According to SevenNet-0 (machine-learned potential), tetragonal ZnTiPt6 [P4/mmm] has a min. optical phonon freq. at Γ (imag. as negative) of 57.75 cm-1.

At the PBEsol level, tetragonal W8Al3B [P422] shows a min. optical phonon freq. at Γ (imag. as negative) of 78.60 cm-1.

Experiment gives SrSnO3 (Pnma) a thermal conductivity of 4.5 W/(m K) (polycrystal, 295 K). At the PBEsol level, SrSnO3 [C2/m] shows a min. optical phonon freq. at Γ (imag. as negative) of 92.74 cm-1, a Tr(κL)/3 at 300 K of 5.891 W/(m K) and a mean κ_lat of the monoisotopic crystal at T = 300 K of 5.912 W/(m K).

At the PET-OMat-S+D3(BJ) (machine-learned potential) level, tetragonal CsKMg2As2 [P4mm] shows a min. optical phonon freq. at Γ (imag. as negative) of 69.00 cm-1.

At the MACE-MPA-0 (machine-learned potential) level, HfRh2Cu [P4/mmm] shows a min. optical phonon freq. at Γ (imag. as negative) of 121.5 cm-1.

At the r2SCAN level, 3C-SiC [F-43m] (+4.5% biaxial strain in the (111) plane) shows a min. optical phonon freq. at Γ (imag. as negative) of 701.3 cm-1.

At the HSE06 level, rhombohedral Nb2AuC [R-3m] (+1% biaxial strain in the (10-10) plane) shows a min. optical phonon freq. at Γ (imag. as negative) of 71.61 cm-1.

At the r2SCAN level, rhombohedral TaNb4 [R-3m] shows a min. optical phonon freq. at Γ (imag. as negative) of 117.2 cm-1.

According to PBEsol, orthorhombic InSnF5 [Immm] (+1.5% biaxial strain in the (001) plane, other dimensions held) has a min. optical phonon freq. at Γ (imag. as negative) of 19.40 cm-1, an ε∞ (isotropic average) of 2.758 and a directionally averaged long-wavelength refractive index of 1.661.

According to r2SCAN, monoclinic Cd2Be4SOTe4 [C2] has a min. optical phonon freq. at Γ (imag. as negative) of -233.7 cm-1.

According to r2SCAN+D3(BJ), monoclinic O (oxygen) [C2/m] has a min. optical phonon freq. at Γ (imag. as negative) of 34.62 cm-1.

At the MACE-MPA-0 (machine-learned potential) level, Pt2Al [Cmc21] (on the lattice of Ni2Al) shows a min. optical phonon freq. at Γ (imag. as negative) of 95.74 cm-1.

At the r2SCAN level, δ-TaNO (-0.75% biaxial strain in the (001) plane) shows a min. optical phonon freq. at Γ (imag. as negative) of 105.1 cm-1, an ε∞ (isotropic average) of 6.665 and a directionally averaged long-wavelength refractive index of 2.582.

According to PBEsol, Ca2MgCo2 [Immm] (on the lattice of Ca2MgRh2) has a min. optical phonon freq. at Γ (imag. as negative) of 127.2 cm-1.

According to PBEsol, orthorhombic BaSrMgAs2 [Cmc21] (at 0.5 GPa) has a min. optical phonon freq. at Γ (imag. as negative) of 63.98 cm-1.

According to PET-OMat-S (machine-learned potential), trigonal Ga3NPSb [P3m1] has a min. optical phonon freq. at Γ (imag. as negative) of 52.74 cm-1.

At the vdW-DF-cx level, 1T-titanium disulfide [P-3m1] (+1.12% shear strain between [11-20] and [1-100]) shows a min. optical phonon freq. at Γ (imag. as negative) of 155.6 cm-1.

According to HSE06, trigonal CaScCu2Ge2 [P-3m1] has a min. optical phonon freq. at Γ (imag. as negative) of 44.40 cm-1.

According to PET-OMat-S (machine-learned potential), Nb8Ag [I4/mmm] (-1% biaxial strain in the (001) plane) has a min. optical phonon freq. at Γ (imag. as negative) of 102.8 cm-1.

According to PBEsol, CuGeSbTe [R3m] (+2.4% shear strain between [0001] and [11-20]) has a min. optical phonon freq. at Γ (imag. as negative) of 38.58 cm-1.

According to r2SCAN, monoclinic ZnN6 [C2] (+3% uniaxial strain along [100]) has a min. optical phonon freq. at Γ (imag. as negative) of 59.75 cm-1, an ε∞ (isotropic average) of 2.921 and a directionally averaged long-wavelength refractive index of 1.709.

At the PBEsol level, orthorhombic In2B4N3P3 [C222] shows a min. optical phonon freq. at Γ (imag. as negative) of -85.90 cm-1.

According to PET-OMat-S (machine-learned potential), InAl3P2Sb2 [Cm] has a min. optical phonon freq. at Γ (imag. as negative) of 50.04 cm-1.

At the EAM (force field) level, hexagonal Ti4Mg3 [P6/mmm] shows a min. optical phonon freq. at Γ (imag. as negative) of 61.59 cm-1.

According to BEEF-vdW, trigonal HfSn2S4Se2 [P-3m1] has a min. optical phonon freq. at Γ (imag. as negative) of 14.34 cm-1.

At the HSE06 level, Cs4TlI4Cl [I4] shows a min. optical phonon freq. at Γ (imag. as negative) of 25.13 cm-1.

According to vdW-DF-C09, tetragonal SrCaSb [I4/mmm] (at 6 GPa) has a min. optical phonon freq. at Γ (imag. as negative) of 65.88 cm-1.

At the PBEsol level, tetragonal HfTiAu2 [P4mm] (at 7.5 GPa) shows a min. optical phonon freq. at Γ (imag. as negative) of 110.2 cm-1.

At the PBEsol level, rhombohedral Mg2In2O5 [R3m] (+3% uniaxial strain along [0001], other dimensions held) shows a min. optical phonon freq. at Γ (imag. as negative) of 61.91 cm-1, an ε∞ (isotropic average) of 4.146, a directionally averaged long-wavelength refractive index of 2.036 and a birefringence (ne − no) of -0.050.

At the r2SCAN level, L12 Pt3Sn [Pm-3m] (+1% biaxial strain in the (111) plane, other dimensions held) shows a min. optical phonon freq. at Γ (imag. as negative) of 78.34 cm-1.

According to N12, rock salt tantalum carbide [Fm-3m] (+1.5% uniaxial strain along [111]) has a min. optical phonon freq. at Γ (imag. as negative) of 583.7 cm-1.

At the PBEsol level, PdPt5Ag2 [Immm] (-0.8% uniaxial strain along [001]) shows a min. optical phonon freq. at Γ (imag. as negative) of 82.97 cm-1.